{"compound": "La2NiSn", "space_group": "R3m", "method": "PET-OMat-S (machine-learned potential)", "volume per atom [Å3/atom]": 26.6}
{"compound": "As5 B1 Ga2 In2", "space_group": "I-4m2", "system": "+4.5% uniaxial strain along [110]", "method": "GFN1-xTB (tight binding)", "volume per atom [Å3/atom]": 22.6}
{"compound": "Mo1 W1", "space_group": "Cmme", "method": "EAM (force field)", "volume per atom [Å3/atom]": 15.8}
{"compound": "As3 In4 Sb1", "space_group": "Pm-3m", "method": "LAK", "volume per atom [Å3/atom]": 25.8}
{"compound": "Ag2 Hg1 Se4 Si1", "space_group": "I-42m", "method": "SG4", "volume per atom [Å3/atom]": 25.1}
{"compound": "Mg1 Pd3 Sc2", "space_group": "P4/mmm", "method": "HSE", "volume per atom [Å3/atom]": 17.4}
{"compound": "B2 CoGa", "system": "+2% biaxial strain in the (111) plane", "method": "DFT-LDA", "volume per atom [Å3/atom]": 11.4, "experimental value": "unstrained CoGa (Pm-3m): volume = 11.92 Å³/atom (diffraction)"}
{"compound": "Br6 K2 Th1", "space_group": "P-31m", "method": "r²SCAN+rVV10+SOC", "volume per atom [Å3/atom]": 39.3}
{"compound": "spinel CdGa2O4", "space_group": "Fd-3m", "method": "GGA-PBEsol", "volume per atom [Å3/atom]": 11.5}
{"compound": "Ir1 V5", "space_group": "Cmmm", "method": "r²SCAN+SOC", "volume per atom [Å3/atom]": 13.2}
{"compound": "SrCu2Te2", "space_group": "I4/mmm", "method": "PET-MAD-S 1.6+D3(BJ) (machine-learned potential)", "volume per atom [Å3/atom]": 23.7}
{"compound": "1T-palladium disulfide", "space_group": "P-3m1", "method": "DFT-LDA", "remark": "doubtful: it relaxed to a cell whose proportions differ from the given one's by over 8%", "volume per atom [Å3/atom]": 15.9, "experimental value": "PdS2 (Pbca): volume = 18.99 Å³/atom (diffraction)"}
{"compound": "Ir1 La1 Zn1", "space_group": "P-6m2", "system": "+0.8% uniaxial strain along [1-100]", "method": "GGA-PBEsol", "volume per atom [Å3/atom]": 21.2}
{"compound": "Cu1 Pd1", "space_group": "P-6m2", "method": "SCAN+rVV10", "volume per atom [Å3/atom]": 13.2, "experimental value": "Cu1 Pd1 (Pm-3m): volume = 13.34 Å³/atom (diffraction)"}
{"compound": "Zr3MnO", "space_group": "Pm-3m", "system": "-3% uniaxial strain along [110]", "method": "GGA-PBEsol", "volume per atom [Å3/atom]": 16.6}
{"compound": "Au1 N2 Si1 Ti4", "space_group": "P-6m2", "method": "r²SCAN", "volume per atom [Å3/atom]": 12.8}